Calculated properties

[DFT (PBEsol)] BaAuGa in P2_13: lattice constant a = 6.902 Å; vs lab value: a = 6.935 Å
[r2SCAN meta-GGA] AlZrTaO6 in P4_2nm: lattice constant a = 4.669 Å, c-axis length = 9.172 Å
[r2SCAN+D3(BJ)] YSb4Te7 in P-3m1, substitutional bismuth impurity at the antimony site (3-fold site), 1/12 substitution: lattice constant a = 4.361 Å, c-axis length = 23.97 Å, mean dopant–neighbour distance over the 3 closest atoms = 3.036 Å, ΔV_atom/V_atom = 0.445 %
[r2SCAN meta-GGA] ScZn2Ge in P4/mmm, substitutional silicon impurity at the germanium site, 1/8 substitution: lattice constant a = 3.939 Å, c-axis length = 4.185 Å, mean dopant–neighbour distance over the 12 closest atoms = 2.821 Å, ΔV_atom/V_atom = -0.495 %